t-CPPD (Ca2P2O7·2H2O): calculated and measured properties

Volume. Calculations give 10.99 Å³/atom with DFT-r2SCAN, 10.77 Å³/atom with r²SCAN+rVV10 and 11.11 Å³/atom with the RPA on the volume (on r²SCAN's orbitals). Experiment gives 11.17 Å³/atom (diffraction).

Density. Calculations give 2.63 g/cm³ with r²SCAN+rVV10 and 2.58 g/cm³ with DFT-r2SCAN. In the lab it is 2.55 g/cm³ (single crystal) and 2.51 g/cm³ (triclinic).